DFT results

formula, space group, experiment, theory, remark, formation energy [eV/atom]
Ga3In2P4Sb, Cm, -, hybrid DFT (HSE06), -, -0.36
PtAg5Y2P2, Fmm2, -, DFT (r2SCAN), -, -0.52
MnPd5, Cmmm, -, SevenNet-l3i5 (machine-learned potential), -, -0.15
Cu2Sb, P63/mmc, Cu2Sb (P4/nmm): formation enthalpy -12 kJ/mol (thermochemical compilation), mBEEF, doubtful: it includes the strain energy of another functional's geometry, 0.10
KCd2InSe4, I-42m, -, r2SCAN+D3(BJ)-ATM, doubtful: it relaxed to a cell whose proportions differ from the given one's by over 8%, -0.84
Al3Cu2Pd, P4/mmm, -, DFT-PBEsol, -, -0.44
Ta3Pt, Pm-3n, -, RPA@r2SCAN, -, -0.42
Rb2LiAlCl6, Fm-3m, -, MACE-MPA-0 (machine-learned potential), -, -1.90
Ir3V, P6_3/mmc, -, DFT (r2SCAN), -, -0.55
AuTi7, P4/mmm, -, DFT (LDA), doubtful: it includes the strain energy of another functional's geometry, -0.07
PdFe7, Im-3m, -, hybrid DFT (HSE06), -, -0.09
RhMoV6, Cmmm, -, SevenNet-l3i5 (machine-learned potential), -, -0.13
WTa2CB2, Amm2, -, SCAN, doubtful: it includes the strain energy of another functional's geometry, 0.12
SbInF6, R-3, -, revTPSS, doubtful: it includes the strain energy of another functional's geometry, -2.34
ZnPtAgMg, F-43m, -, hybrid DFT (HSE06), doubtful: it includes the strain energy of another functional's geometry, -0.51
PdNaPS4, I4/mcm, -, r2SCAN+D3(BJ)-ATM, -, -0.73
half-Heusler PtMgSb, -, -, PBEsol+SOC, -, -0.67
Ti2ZrB6, R-3m, -, DFT-PBEsol, -, -1.07
CaPb2SbBr2Cl, P4/mmm, -, optB88-vdW, -, -1.15
SrGeSSe, P4/mmm, -, hybrid DFT (HSE06), -, -1.07
SrSiNb2O8, C2/m, -, DFT-PBEsol, -, -2.75
Cu2LiSi, Fm-3m, -, hybrid DFT (HSE06), -, -0.22
Ag2Ba2Se3, C2/m, -, hybrid DFT (HSE06), -, -1.38
NiCuCa2Ge2, P-4m2, -, AM05, -, -0.49
AgIn3Au2, P-4m2, -, DFT (r2SCAN), -, -0.22
Mg6NPAs2, Fm-3m, -, r2SCAN+rVV10, -, -0.66
ordered Al0.75In0.25O, Amm2, -, hybrid DFT (HSE06), -, -2.18
W2VCN2, C2, -, r2SCAN+D3(BJ)-ATM, -, -0.66
NiRuBaAs2, I-4m2, -, DFT-PBEsol, -, -0.66
Ti3MoWAl, I4/mmm, -, BEEF-vdW, -, -0.18
Hf4CN3, Pm-3m, -, DFT-PBEsol, -, -1.70
Mo3W2Nb4, P-3m1, -, hybrid DFT (HSE06), doubtful: it includes the strain energy of another functional's geometry, -0.10